Simulation summary

| crystal | symmetry | lab value | theory | result |
|---|---|---|---|---|
| Ca2YC6 | I4/mmm | - | GGA-PBEsol | B0 81 GPa |
| Rb4Hf4Ge3O16 | P1, triclinic | - | r²SCANh | V/N 20.8 Å3/atom |
| triclinic WO3 | - | - | r²SCAN | modulus of rigidity 43 GPa; E 97 GPa |
| Be3Al2Si6O18 beryl | - | volume 11.64 Å³/atom (diffraction) | r²SCAN, at 300 K with vibrations | r2SCAN volume at room temperature including vibrational effects 11.76 Å3/atom |
| Ta3W4GeSi13 (112) surface | I4mm, tetragonal | - | r²SCAN+rVV10 | surface energy 2.67 J/m2 |
| V3RhN | Pm-3m | - | r²SCAN | largest atomic magnetic moment 0.78 μ_B; μ0M 0.00 T; magnitude of the spin polarisation of the Fermi-level density of states 0.00 %; energy of the lowest non-ferromagnetic order relative to the ferromagnetic state -45 meV per magnetic atom |
| KGeAs | P63mc, hexagonal | - | r²SCAN+rVV10 | computed E_gap 0.66 eV |
| CaV2W4S12 | P-31m, trigonal | - | r²SCAN+rVV10 | volumetric mass density 5.93 g/cm³; ΔE vs. competing phases 65 meV atom⁻¹; cohesive energy 5.45 eV per atom |
| Zr3C2Br2 | P-3m1, trigonal | - | r²SCAN | E_f -1.31 eV per atom |
| NbO2Br | Pnma, orthorhombic | - | r²SCAN+rVV10 | modulus of rigidity 31 GPa; E 76 GPa |
| Sc2MoO6 | P2/c, monoclinic | - | r²SCAN+U | computed Eg^dir 2.94 eV |
| KTlMoO4 (20-1) surface | C2/m, monoclinic | - | r²SCAN+rVV10 | ionization potential (IP) 6.05 eV |